Crystal, Symmetry, Functional, Result, measured
cubic Lu2CdTe4, #227, HSE06, calculated E_g^dir 0.68 eV, -
monoclinic IrTeI, #11, HSE06, calculated E_g^dir 1.53 eV, -
tetragonal Cs2HgF4, #139, HSE06, calculated E_g^dir 5.27 eV, -
monoclinic TlCuFeS2, #9, r2SCAN, calculated E_g^dir 0.83 eV, -
Tl2Lu2SnS5, R3m, HSE06, calculated E_g^dir 1.86 eV, -
monoclinic CdFe2F6, #15, HSE06, calculated E_g^dir 2.76 eV, -
hexagonal K5NaP2, #187, HSE06, calculated E_g^dir 0.93 eV, -
rhombohedral MnNbS3, #155, HSE06+D3, calculated E_g^dir 0.85 eV; density 4.38 g/cm3, -
LaSbSiO6, P312, HSE06, calculated E_g^dir 5.97 eV, -
tetragonal Cs3MnCl5, #140, r2SCAN+rVV10, calculated E_g^dir 4.14 eV, -
monoclinic KSbB2O6, #9, HSE06, calculated E_g^dir 5.24 eV, -
cubic KTlNi2Cl6, #225, HSE06, calculated E_g^dir 3.17 eV, -
Ca2AlCl7, C2, r2SCAN, calculated E_g^dir 5.71 eV, -
monoclinic Tl2PdI4Br2, #14, HSE06, calculated E_g^dir 0.85 eV, -
monoclinic LiAuS2, #12, HSE06+D3, calculated E_g^dir 1.46 eV; density 6.03 g/cm3; energy relative to competing phases 94 meV/atom, -
orthorhombic Be2AlCl3F4, #69, HSE06, calculated E_g^dir 7.60 eV, -
cubic rubidium hexafluorobismuthate, #225, HSE06, calculated E_g^dir 5.72 eV, -
spinel manganese thiochromite, #227, HSE06, calculated E_g^dir 2.52 eV; density 3.65 g/cm3, -
tetragonal LaHfN2F, #140, HSE06, calculated E_g^dir 2.34 eV; density 8.39 g/cm3; energy relative to competing phases 393 meV/atom, -
2H-WSeS, P63mc, HSE06, calculated E_g^dir 2.11 eV, "WSeS (alloy, P63/mmc): optical gap = 1.77 eV (1 layer, micro-photoluminescence peak)"
LuAgS2, I41md, HSE06, calculated E_g^dir 3.15 eV; density 6.75 g/cm3; energy relative to competing phases 28 meV/atom, -
monoclinic Ba(OH)Cl·H2O, #11, HSE06, calculated E_g^dir 5.79 eV, -
rhombohedral Na4Si2As2O3, #155, r2SCAN, calculated E_g^dir 1.96 eV, -
trigonal Cs3Li3As2, #164, HSE06, calculated E_g^dir 2.01 eV, -